{"compound": "orthorhombic YZnIn", "space_group": "Imma", "system": "-3% uniaxial strain along [010]", "method": "DFT-PBE", "maximum distance from In to its first-shell neighbors [angstrom]": 3.382, "mean transverse strain ε_trans [%]": 0.813}
{"compound": "monoclinic ordered Sc0.5Al0.5N", "space_group": "Cm", "system": "-3% uniaxial strain along [001]", "method": "DFT-PBE", "directionally averaged hole effective mass (harmonic mean) [m0]": 0.887, "strain energy per atom [meV per atom]": 1.855, "uniaxial stress (+ tensile, − compressive) [GPa]": -1.334}
{"compound": "LaFeGe", "space_group": "P-62m", "method": "DFT-PBE", "magnetic moment [μB/atom]": 0.84}
{"compound": "cubic CoFe2O4 (cobalt ferrite)", "space_group": "Fd-3m", "method": "PBE+U", "maximum local spin moment [Bohr magnetons]": 4.330}
{"compound": "orthorhombic PtSn4", "space_group": "Ccce", "system": "-2% biaxial strain in the (001) plane", "method": "revPBE", "calculated energy band gap [eV]": 0.00, "experiment": "unstrained PtSn4 (orthorhombic PtSn4 type, Ccce): band gap = 0 eV (metallic, no gap)"}
{"compound": "wurtzite GaN", "space_group": "P63mc", "system": "+2% uniaxial strain along [1-100], other dimensions held", "method": "DFT-PBE", "ε_s": 11.3, "experiment": "unstrained GaN (wurtzite, P63mc): static permittivity = 9"}
{"compound": "cubic MnNi2Si", "space_group": "Fm-3m", "method": "DFT-PBE", "average volume per atom [A^3/atom]": 11.6}
{"compound": "tetragonal La2ZnTi3O10", "space_group": "I-4m2", "method": "DFT-PBE", "average volume per atom [A^3/atom]": 12.6}
{"compound": "huanzalaite (magnesium tungsten oxide)", "method": "DFT (r2SCAN)", "a-axis length [angstrom]": 4.680, "length of lattice vector b [angstrom]": 5.683, "c [angstrom]": 4.937, "volumetric mass density [g/cm^3]": 6.883, "average nearest-neighbor distance ⟨d_NN⟩ [angstrom]": 1.880, "cell angle beta (conventional cell) [°]": 90.54, "experiment": "a = 4.686, b = 5.674, c = 4.927 Å (powder XRD, on the paper's own axes), density = 6.89 g/cm³"}
{"compound": "cubic HfTa3C4", "space_group": "Pm-3m", "method": "SevenNet-0 (machine-learned potential)", "average volume per atom [A^3/atom]": 11.5}
{"compound": "tetragonal CuSn2SbCl8", "space_group": "P4mm", "method": "rev-vdW-DF2", "formation energy [eV per atom]": -0.78}
{"compound": "trigonal ordered Ta0.5Nb0.5N", "space_group": "P3m1", "system": "at 2.5 GPa", "method": "DFT (r2SCAN)", "density of states within about 0.4 eV of the Fermi energy [states/eV per atom]": 0.267}
{"compound": "cubic caesium germanium iodide", "method": "PET-OMat-S (machine-learned potential)", "formation energy [eV per atom]": -0.95}
{"compound": "orthorhombic Ga5P2Bi3", "space_group": "Imm2", "method": "PET-OMAD-S (machine-learned potential)", "G_H [GPa]": 24.68, "polycrystalline Young's modulus (Hill) [GPa]": 63.65, "Hill-averaged Poisson ratio": 0.290, "isotropic aggregate V_P [km s⁻¹]": 3.565, "transverse acoustic velocity v_T in polycrystalline form [km s⁻¹]": 1.940, "elastic Debye temperature θ_D [K]": 216.7}
{"compound": "rhombohedral Cr2MnSbO6", "space_group": "R3", "method": "PBE+U", "maximum local spin moment [Bohr magnetons]": 4.590}
{"compound": "trigonal PdFe2Co", "space_group": "P3m1", "method": "DFT-PBEsol", "density of states within about 0.2 eV of the Fermi energy [states/eV per atom]": 1.076, "avg. Fermi velocity v_F [10⁵ m/s]": 2.408, "degree of spin polarisation around E_F [%]": -66.92, "maximum local spin moment [Bohr magnetons]": 2.715, "direction-averaged Drude plasma frequency [eV]": 5.195, "ħω_p,ab [eV]": 5.560}